Lattice constant a, by material and method

6H-Ba3Ir2CoO9. Calculations give 5.788 Å with PBE+U. Experiment gives 5.764 Å (6-layer polytype, 295 K, synchrotron powder XRD).

BaPdSi3 (I4mm). Calculations give 4.408 Å with DFT-r2SCAN. Measurements give 4.396 Å (X-ray powder diffraction).

SrAg2Sn2 (I4/mmm). Calculations give 4.712 Å with DFT-r2SCAN, 4.654 Å with DFT-PBEsol and 4.604 Å with DFT (LDA). In the lab it is 4.67 Å (diffraction).

Tb3Fe5O12 (Ia-3d). Calculations give 12.45 Å with DFT-PBE, 12.39 Å with PBE0, 12.37 Å with DFT-r2SCAN, 12.11 Å with DFT (LDA) and 12.4 Å with DFT-HSE06. Measurements give 12.436 Å (garnet, 298 K), 12.434 Å (garnet, 290 K, neutron powder diffraction), 12.45 Å (garnet) and 12.435 Å (diffraction).

B1 ZnO. Calculations give 4.217 Å with DFT (LDA), 4.274 Å with DFT-PBEsol, 4.274 Å with DFT-HSE06, 4.278 Å with DFT-r2SCAN and 4.338 Å with DFT-PBE. In the lab it is 4.275 Å (rocksalt, powder, 298 K, quenched to 1 bar, X-ray diffraction) and 4.27 Å (rock salt, 298 K, high-pressure phase, extrapolated to zero pressure, high-pressure X-ray diffraction).

D022 NbNi3. Calculations give 3.589 Å with DFT-PBEsol, 3.606 Å with DFT-r2SCAN and 3.636 Å with DFT-PBE. In the lab it is 3.624 Å (γ'' (body-centred tetragonal)) and 3.62 Å (D022).

half-Heusler ErNiBi. Calculations give 6.387 Å with DFT-PBEsol. In the lab it is 6.386 Å (polycrystal, powder X-ray diffraction).

fcc Rh. Calculations give 3.778 Å with DFT-HSE06, 3.83 Å with DFT-PBE, 3.804 Å with DFT-r2SCAN, 3.754 Å with DFT (LDA) and 3.78 Å with DFT-PBEsol. Measurements give 3.797 Å (fcc, 293 K).